Computed values

compound  symmetry  functional  remark  result  observed
Pca21 HfO2(100) on I41/a CaMoO4(001)  -  r2SCAN+rVV10  -  separation work 2.18 J/m²; shortest nearest-neighbour distance across the interface 2.24 Å; interfacial dipole shift 0.663 eV  -
IrZn on top of Al₂O₃  -  r2SCAN  a learned potential made the glass; this method failed a lab check: effective work function on HfO₂  effective work function 4.19 eV  -
LaGaO3/SrSnO3 on KTaO3(001)  -  a dielectric-dependent hybrid + spin-orbit coupling  this method failed a lab check: barrier for electrons  Ec(second layer) - Ec(first layer) -1.63 eV  -
Fm-3m Yb(110) on F-43m TbNiSb(110)  -  r2SCAN+rVV10 with HSE06 band edges  this method failed a lab check: a barrier's change between two metals on one substrate; 4f levels left out  n-type Schottky barrier height 0.135 eV; p-type Schottky barrier height 0.312 eV  -
tetragonal TaMoN(001) deposited on cubic ScAl₃(100)  -  r2SCAN+rVV10  -  separation work 1.80 J/m²; shortest nearest-neighbour distance across the interface 2.23 Å; contact potential difference -1.06 eV  -
rhombohedral Ba₂BiSbO₆(01-12) deposited on cubic CdSe(100), lattice match 3  -  r2SCAN+rVV10  -  shortest nearest-neighbour distance across the interface 2.15 Å  -
Al₀.₉Tm₀.₁O₁.₅/GaN stack  -  r2SCAN with hybrid band edges  a learned potential made the glass; 4f levels left out  valence-edge offset (barrier for holes) 1.32 eV  -
cubic PbS(111)/antifluorite Be₂C(111) heterojunction  -  r2SCAN+rVV10 with HSE06 band edges  -  Ev(film) - Ev(substrate) -0.0795 eV; Ec(film) - Ec(substrate) -1.55 eV  -
tetragonal Bi₂O₂Te(101)/cubic Si(111) heterojunction  -  r2SCAN+rVV10 with HSE06 band edges  -  Ev(film) - Ev(substrate) -0.485 eV; Ec(film) - Ec(substrate) -1.40 eV  -
GaSe(0001) [P6₃/mmc]/cubic AlP(110) heterojunction, lattice match 3  -  r2SCAN+rVV10 with HSE06 band edges  -  Ev(film) - Ev(substrate) 0.734 eV; Ec(film) - Ec(substrate) 0.263 eV  -
SrNi₄Sn₂  I4/mcm, No. 140  r2SCAN  -  Wad on MgO(001) (r2SCAN) 0.34 J/m²  -
cubic BP(110) deposited on hexagonal PbI₂(0001) [4H polytype]  -  r2SCAN+rVV10  -  separation work 0.196 J/m²; shortest nearest-neighbour distance across the interface 3.67 Å; interfacial dipole shift 0.0994 eV  -
stannite Cu₂CdGeTe₄(103)/rhombohedral MoS₂(0001) heterojunction  -  r2SCAN+rVV10 with HSE06 band edges  -  Ev(film) - Ev(substrate) 0.855 eV; Ec(film) - Ec(substrate) -0.0307 eV  -
P63/mmc WSe2(0001) on Fd-3m Ge(100)  -  r2SCAN+rVV10  -  shortest nearest-neighbour distance across the interface 2.91 Å; interfacial dipole shift -0.200 eV  -
hexagonal InGaO₃(0001)/cubic BAs(111)A heterojunction, lattice match 2  -  r2SCAN+rVV10 with HSE06 band edges  -  Ev(film) - Ev(substrate) -3.05 eV; Ec(film) - Ec(substrate) -1.51 eV  -
fcc Au(110) contact on rhombohedral KDyS₂(10-14)  -  r2SCAN+rVV10 with HSE06 band edges  this method failed a lab check: a barrier's change between two metals on one substrate; 4f levels left out  n-type Schottky barrier height 1.09 eV; p-type Schottky barrier height 2.07 eV  -
monolayer SnO on ZrN(100)  -  r2SCAN+rVV10  -  work per unit area to rigidly separate the interface 0.799 J/m²; out-of-plane spacing between the 2D layer and the electrode 3.04 Å; work function Φ of the contact 2.28 eV; vacuum level shift on adding the 2D layer 0.981 eV  -
1L GaSe in contact with Zr(0001)  -  r2SCAN+rVV10 with HSE06 band edges  the sheet didn't stay whole; this method failed a lab check: a barrier's change between two contacts, against spectra  n-type Schottky barrier height 1.68 eV; p-type Schottky barrier height 1.31 eV  -
1L MoSi₂N₄ in contact with CoSi₂(110)  -  r2SCAN+rVV10 with HSE06 band edges  this method failed a lab check: a barrier's change between two contacts, against spectra  n-type Schottky barrier height 1.16 eV; p-type Schottky barrier height 1.22 eV  -
tetragonal SrS₂(001)/cubic BaS(100) heterojunction  -  r2SCAN+rVV10 with HSE06 band edges  -  Ev(film) - Ev(substrate) -0.862 eV; Ec(film) - Ec(substrate) -1.55 eV  -
Zn₂Sn₂Sb₃N  C2, No. 5  r2SCAN  -  shear elastic modulus 29 GPa; Young's modulus 74 GPa  -
rhombohedral RbLaO₂(0001) deposited on scheelite CaWO₄(112)  -  r2SCAN+rVV10  -  separation work 0.219 J/m²; shortest nearest-neighbour distance across the interface 3.00 Å; interfacial dipole shift -1.68 eV  -
WC-type MoP(0001) deposited on tetragonal MoO₂(101)  -  r2SCAN+rVV10  -  separation work 4.14 J/m²; shortest nearest-neighbour distance across the interface 1.97 Å  -
I4/mmm Tb2O2Te(101) on P3121 BaZnO2(10-10)  -  r2SCAN+rVV10 with HSE06 band edges  4f levels left out  Ev(film) - Ev(substrate) 2.51 eV; Ec(film) - Ec(substrate) 0.299 eV  -
hexagonal ZnS(10-10) [4H polytype] deposited on cubic PbSe(111)  -  r2SCAN+rVV10  -  separation work 0.336 J/m²; shortest nearest-neighbour distance across the interface 2.42 Å; interfacial dipole shift 0.869 eV  -
Al(111)–Li-terminated LiAlO₂(101) interface  -  r2SCAN+rVV10  -  vertical distance across the interface 2.00 Å  -
P-3m1 MgBr2(0001) on P4/nmm SnO(001)  -  r2SCAN+rVV10 with HSE06 band edges  -  Ev(film) - Ev(substrate) -3.55 eV; Ec(film) - Ec(substrate) 1.67 eV  -
hexagonal CuI(10-10) deposited on tetragonal SnO₂(110)  -  r2SCAN+rVV10  -  separation work 0.798 J/m²; shortest nearest-neighbour distance across the interface 1.95 Å; interfacial dipole shift -0.910 eV  -
cubic CdTe(110)/orthorhombic Ca₂SnO₄(101) heterojunction  -  r2SCAN+rVV10 with HSE06 band edges  -  Ev(film) - Ev(substrate) 1.88 eV; Ec(film) - Ec(substrate) -1.30 eV  -
Fm-3m Al(111) on C2/m TaTe2(20-1)  -  r2SCAN+rVV10  -  separation work 0.626 J/m²; shortest nearest-neighbour distance across the interface 2.92 Å; contact potential difference -0.943 eV  -
gamma-TaON  -  evGW0  -  theoretical VBM–CBM gap 3.63 eV  band gap 2.03 eV (powder, optical)
413 MAX phase AlTi₄N₃(0001) deposited on orthorhombic Bi₂TeO₆(110)  -  r2SCAN+rVV10  -  shortest nearest-neighbour distance across the interface 1.91 Å; interfacial dipole shift -0.118 eV  -